r²SCAN-L gives LaBi₂Sb₂ in Cmcm a density of electronic states g(E) within roughly 0.2 eV on either side of the Fermi level of 0.483 states/eV per atom.

DFT (LDA) gives neutral V_{Ge} (site 2 of 11) in ordered Sn₀.₁₂₅Ge₀.₆₈₇₅Si₀.₁₈₇₅ in Pm (32-atom supercell, referenced to the pure elements) (remark: doubtful: a label or description may not fit the structure that was computed) an energy of formation of 1.67 eV.

DFT (PBEsol) predicts that a MgBeCd₂Te₄(010) slab in Cm (film 6.6 angstroms in thickness) has a specific surface energy of 0.31 J m⁻².

GAM predicts that Cr₅Mn in C2/m (remark: doubtful: it includes the strain energy of another functional's geometry) has a ΔHf of 0.27 eV atom⁻¹.

HSEsol predicts that PdRhNi₂AsP in P4mm has a density of electronic states g(E) within roughly 0.4 eV on either side of the Fermi level of 0.309 states/eV per atom and a ΔH_mix relative to Rh₂Ni₂AsP (P4mm) and Pd₂Ni₂AsP (P4mm) of 5.928 meV per atom.

MS0 predicts that AuSbTe in C2/m has a calculated E_gap of 0.00 eV.

DFT (r2SCAN) gives Mg₃Pb₁₂Te₂S₁₀Se₃ in Cm (intermediate defect pair) a calculated largest spacing between adjacent energy levels near the Fermi level of 0.813 eV and a calculated energy of the lowest unoccupied state relative to the highest occupied state of 0.813 eV.

hybrid DFT (HSE06) gives Tl_{Al} (15-fold site) in Fe₃Al₂Si₃ in P-1 (1 out of 8) a calculated largest spacing between adjacent energy levels near the Fermi level of 0.941 eV and a calculated energy of the lowest unoccupied state relative to the highest occupied state of 0.941 eV. When undoped Fe3Al2Si3 (P-1) is measured, the band gap is 0.18 eV (polycrystal, Arrhenius plot of resistivity).

PET-OMat-S (machine-learned potential) gives Ge_{Ga} in HfCoNiGa in F-43m (1 out of 8) a ΔE_sub of 0.14 eV.

DFT (PBEsol) gives V substituting for Sn in Sr2SnO4 in P42/ncm (1 in 4) a total spin moment ms of the cell of 1 μ_B and a largest atomic spin magnetic moment of 0.800 μ_B.

vdW-DF3-opt2 predicts that the (11-20) surface of In3AlO6 in P-6m2 (6.8 Å film) (remark: doubtful: it includes the strain energy of another functional's geometry) has a specific surface energy of 1.14 J m⁻².

DFT (PBEsol) gives Cd_{Sr} in layered perovskite strontium orthotitanate (1 out of 10) a ΔE_sub of 4.70 eV.

HSEsol gives a Sc₃PtGa₅(10-10) slab in P-62m (film 5.7 angstroms in thickness) a calculated E_gap of 0.00 eV.

r²SCAN+SOC predicts that Y₂Pt₆Si in C2/m has a density of electronic states g(E) within roughly 0.2 eV on either side of the Fermi level of 0.371 states/eV per atom.

DFT (PBEsol) gives WPtCu in P4/nmm a stiffness matrix element C33 of 316.5 GPa, a stiffness matrix element C44 of 115.4 GPa, a VRH Poisson's ratio of 0.314, a longitudinal wave velocity of the polycrystalline aggregate of 4.721 km s⁻¹, a S-wave velocity of the polycrystalline material of 2.457 km s⁻¹ and a Debye temperature from elastic wave velocities of 339.6 K.

DFT (PBEsol) predicts that Zr_{Ti} in TiCu₂ in P6/mmm (1 out of 9) has a density of electronic states g(E) within roughly 0.4 eV on either side of the Fermi level of 0.683 states/eV per atom.

r²SCAN-L gives RbO₈ in C2/m (remark: doubtful: the average over energy may be far from the value at the Fermi level itself, and can even change the other way) a density of electronic states g(E) within roughly 0.4 eV on either side of the Fermi level of 0.429 states/eV per atom.

r²SCAN+rVV10 gives WIrCo₂ in Cmcm a density of electronic states g(E) within roughly 0.2 eV on either side of the Fermi level of 0.434 states/eV per atom, a spin polarization near EF of 12.99 % and a largest atomic spin magnetic moment of 1.063 μ_B.

DFT (PBEsol) predicts that Hf₃ZrTi₄Pd₄ in I4mm has a volume of 17.3 Å^3/atom.

DFT (LDA) predicts that neutral Sb_{Al} (next to 1 As and 3 Sb) in InAl₃As₂Sb₂ in R3m (32-atom supercell, referenced to the pure elements) (remark: doubtful: it includes the strain energy of another functional's geometry) has an energy of formation of 1.85 eV.

MACE-MPA-0 (machine-learned potential) predicts that neutral Hᵢ in Y₂AgGa₉ in P4/mmm (24-atom supercell, referenced to the pure elements) has an energy of formation of -0.02 eV.

SOGGA gives the (11-20) surface of TaWC2 in P-6m2 (4.4 Å film) a density of electronic states g(E) within roughly 0.2 eV on either side of the Fermi level of 0.645 states/eV per atom.

PET-OMAD-S (machine-learned potential) predicts that a neutral Y vacancy in YIn3N4 in Pm-3m (32-atom cell, from the pure elements) has an energy of formation of 9.57 eV.

HSE12 gives O substituting for N in WN in Pm-3m (1 in 12) a density of electronic states g(E) within roughly 0.4 eV on either side of the Fermi level of 0.181 states/eV per atom.

DFT (r2SCAN) predicts that the (10-10) surface of CaZnSn in P63mc (8.0 Å film) has a density of electronic states g(E) within roughly 0.2 eV on either side of the Fermi level of 0.569 states/eV per atom.

DFT (PBEsol) predicts that Fe₃Pt₆MnNi₂ in C2/m (remark: not the ground state) has a volume of 13.4 Å^3/atom.

GW (G0W0 from HSE06) predicts that Li2CaMgBr6 in R3 has a calculated E_gap of 7.06 eV.

DFT (PBEsol) gives Sb₂O₃ (antimony trioxide) in P2₁/c a hole effective mass mh* harmonically averaged over directions of 1.064 m₀.

hybrid DFT (HSE06) gives a Mg₂NiAg(110) slab in Fm-3m (film 6.7 angstroms in thickness) (remark: doubtful: it includes the strain energy of another functional's geometry) a specific surface energy of 1.02 J m⁻².

DFT (PBEsol) predicts that MnPtRhPd6 in Cm (remark: not the ground state) has a calculated E_gap of 0.00 eV.

hybrid DFT (HSE06) gives a Ta₂NiGe(010) slab in P2₁/m (film 5.4 angstroms in thickness) a valence band maximum below the vacuum level of 4.35 eV.

r²SCAN+D3(BJ)-ATM gives a neutral Bi interstitial in Sr2AuBiO6 in C2/m (50-atom cell) a total spin moment ms of the cell of 1 μ_B and a largest atomic spin magnetic moment of 0.158 μ_B.